Calculated properties

FeB-type TiSi [Pnma, #62], +0.5% biaxial strain in the (001) plane | DFT-HSE06 | mean atomic volume: 14.7 Å³/atom
eta-AuSn4 [Ccce], -1.5% uniaxial strain along [100] | MACE-MPA-0 (machine-learned potential) | mean atomic volume: 26.1 Å³/atom; vs measured: unstrained AuSn4 (Aea2): volume = 24.84 Å³/atom (diffraction)
trigonal TiSiC2 [P3m1, #156], -1% uniaxial strain along [0001] | PET-MAD-S 1.6 (machine-learned potential) | mean atomic volume: 11.7 Å³/atom
triclinic ordered Al0.5Ga0.5P0.25As0.5Sb0.25 [P1, #1] | DFT-HSE06 | mean atomic volume: 23.7 Å³/atom
Ca2SnO4 [Pbam] | DFT-r2SCAN | mean atomic volume: 13.0 Å³/atom; vs measured: volume = 13.02 Å³/atom (diffraction)
cubic ZrIrZnIn [F-43m, #216], -1% uniaxial strain along [110] | DFT-r2SCAN | mean atomic volume: 17.3 Å³/atom
tetragonal Ti2ZnSn [I-4m2, #119] | DFT (LDA) | mean atomic volume: 16.4 Å³/atom
monoclinic Ag4AuSn [C2, #5], -2.4% uniaxial strain along [001] | DFT-r2SCAN | mean atomic volume: 18.2 Å³/atom
hexagonal V2Pt3Ir3 [P-6m2, #187] | DFT-r2SCAN | mean atomic volume: 14.2 Å³/atom
rhombohedral Sr3Ca3PbS8 [R-3m, #166] | DFT-r2SCAN | mean atomic volume: 26.6 Å³/atom
tetragonal HfTaV2Ge2 [P4mm, #99] | DFT-HSE06 | mean atomic volume: 15.7 Å³/atom
HgZn5S4Te2 [Cm] | Stillinger-Weber (force field) | mean atomic volume: 23.7 Å³/atom